cubic Tl2SiF6 (Fm-3m): calculated and measured properties

### Highest zone-center phonon (calculated without LO-TO splitting)
| source | value | notes |
|---|---|---|
| hybrid DFT (HSE06) | 720 cm⁻¹ | calculated |
| DFT-PBEsol | 704.1 cm⁻¹ | calculated |
| DFT (r2SCAN) | 721 cm⁻¹ | calculated |
| experiment | 690 cm⁻¹ | powder, ATR infrared spectroscopy |

### Lattice constant a
| source | value | notes |
|---|---|---|
| hybrid DFT (HSE06) | 8.626 Å | calculated |
| experiment | 8.6 Å | J1_1 (K2PtCl6 type), diffraction |
| experiment | 8.58 Å | - |
| experiment | 8.475 Å | single crystal, 100 K, single-crystal X-ray diffraction |

### Density
| source | value | notes |
|---|---|---|
| hybrid DFT (HSE06) | 5.66 g/cm³ | calculated |
| DFT-PBE | 5.58 g/cm³ | calculated |
| experiment | 5.72 g/cm³ | - |